Simulation summary

VASP (PBEsol) run on GaP doped to 10^15.4 cm⁻³ with magnesium, grown at 700 °C in 10^−2 bar of hydrogen with the anion chemical potential a fraction 0.2 of the way from the anion-poor to the anion-rich limit, and subsequently annealed at 500 °C finished: log10 hole carrier concentration (cm-3) = 15.40, solid solubility as log10(atoms/cm³) = 18.17, supersaturation (μ − μ_sat) = -0.678 eV
r2SCAN run on Ca-Ni-Cd compound Ca3Ni8Cd (#166) finished: atomic volume = 15.2 Å^3/atom
PBE run on Li-Ac-Ir compound LiAc2Ir3 (#166) finished: net magnetization = 0.00 μ_B/atom
r2SCAN run on KScO2 (potassium scandium oxide) (#166) finished: D_calc = 3.54 g/cc, formation energy ΔEcp relative to the most competing phases = -108 meV/atom, E_coh per atom = 5.66 eV/atom [expt.: density 3.46 g/cm³ (α-NaFeO2 type, powder)]
r2SCAN+rVV10 run on NaCl-type ThGe, (100) facet finished: surface energy σ = 1.11 J/m^2
r2SCAN+rVV10 run on Li-Pt-In-Pb compound LiPtInPb (#216), (110) facet finished: electron work function = 3.70 eV
r2SCAN run on Dy-Rh-Sn compound DyRhSn (#189) finished: atomic volume = 20.8 Å^3/atom
r2SCAN run on InP: InP with 2 N added, and 2 In and 1 P removed, structure 324a20 finished: E − E_initial = -2.05 eV
VASP (PBEsol) run on crystal of CuGaSe2 grown at anion share 1, copper share 1 and a temperature of 950 °C, with beryllium doping of 10^16 per cm³ (remark: in holes, at the solubility limit) finished: log₁₀ of the upper limit on doping in cm⁻³ = 21.08
r2SCAN+rVV10 run on Y2IrAu2 (I4/mmm) finished: atomic volume = 20.2 Å^3/atom
r2SCAN run on Si: silicon with 1 C and 1 P added, and 3 Si removed, in charge state +1, structure 537e80 finished: E − E_initial = -0.83 eV
spin-polarised PBEsol run on −2.5%-strained Pt/Co3/Ag1 heterostructure finished: electron work function = 4.65 eV
PBE run on CsTi3S6 (cesium titanium sulfide) (#162) finished: D_calc = 2.91 g/cc, formation energy ΔEcp relative to the most competing phases = -49 meV/atom, E_coh per atom = 4.94 eV/atom, electronic density of states at the Fermi level N(EF) = 0.46 per eV per atom
PET-MAD (on structures that it relaxed, not DFT) run on NdNiSn2 (Cmcm), (131) surface finished: H2 dissociation barrier starting from the gas-phase molecule, with energies and relaxed structures from a machine-learned interatomic potential = 0.00 eV, MLIP activation barrier Ea for dissociation of adsorbed H2 at MLIP-optimized geometries = 0.19 eV
vdW-DF3-opt2 run on KRhP (potassium rhodium phosphide) (#129) finished: D_calc = 3.70 g/cc, formation energy ΔEcp relative to the most competing phases = -13 meV/atom, electronic density of states at the Fermi level N(EF) = 0.57 per eV per atom
PBEsol run on yttrium oxyfluoride (YOF) (#70) finished: calculated VBM–CBM gap = 4.93 eV [expt.: YOF (R-3m): band gap 7.2 eV (powder)]
r2SCAN+rVV10 run on UO2(O2) (I4/mmm) finished: atomic volume = 13.6 Å^3/atom
r2SCAN+rVV10 run on BaPtGe (P213), (210) surface finished: surface energy σ = 1.05 J/m^2
r2SCAN+rVV10 run on Tl7Sm6SnSe14 (thallium samarium tin selenide) (#148) finished: ΔHf = -1.42 eV/atom
r2SCAN run on wolframite-type scandium tantalate (#13) finished: atomic volume = 11.6 Å^3/atom
r2SCAN+rVV10 run on rhombohedral CrCl3 (R-3) finished: exfoliation energy per unit area = 12.9 meV/Å^2
r2SCAN run on Ac-Au-Zn compound AcAuZn (#194) finished: D_calc = 10.65 g/cc, formation energy ΔEcp relative to the most competing phases = -13 meV/atom, E_coh per atom = 3.51 eV/atom, electronic density of states at the Fermi level N(EF) = 0.67 per eV per atom
PBE run on Ba3Mo4Rh2P6 (I4/mmm) finished: calculated VBM–CBM gap = 0.00 eV
r2SCAN ΔSCF with a full core hole run on surface with F–Si(O)–O–Si–NH2 dimers at an applied strain of +2% finished: Si 2p core-level shift of the right atom = 1.30 eV
r2SCAN+D4 run on Cu3TaTe2Se2 (Cmm2) finished: D_calc = 6.76 g/cc, formation energy ΔEcp relative to the most competing phases = 2 meV/atom
r2SCAN+rVV10 run on Na-Y-Ru compound NaY2Ru (#225) finished: D_calc = 5.61 g/cc, formation energy ΔEcp relative to the most competing phases = 267 meV/atom, E_coh per atom = 4.09 eV/atom, electronic density of states at the Fermi level N(EF) = 0.88 per eV per atom
RPBE run on Pt4SiP7 (R3), (10-11) surface finished: Ead of C using RPBE = 3.37 eV, adsorption energy of CH3 calculated with the RPBE functional = -0.08 eV, E_ads(C) − E_ads(CH3) (RPBE) = 3.45 eV
r2SCAN+D4 run on Sb3TeI7 (#156) finished: atomic volume = 40.4 Å^3/atom
PBE run on hexagonal PtSn, (20-21) facet finished: surface energy σ = 1.02 J/m^2
Our DFT code (PBE) run on Os(0001) with a top layer of Os3Pd (temp. 350 °C, pressure 100 Pa) (remark: counted from water less hydrogen) finished: ΔE_O = -0.43 eV
r2SCAN run on CsNb2S4 (cesium niobium sulfide) (#25) finished: net magnetization = 0.00 μ_B/atom
VASP (PBE) run on TiC/2.1 nm HfO2/0.7 nm SiO2 (O-plane vacancies: 3, contact-plane vacancies: 4, 2nd plane: 1 N) finished: gate threshold voltage = 0.918 V, log₁₀ Jg = -11.4 A/cm², Qch/q = 0.000159 10¹²/cm², metal gate EWF = 5.13 eV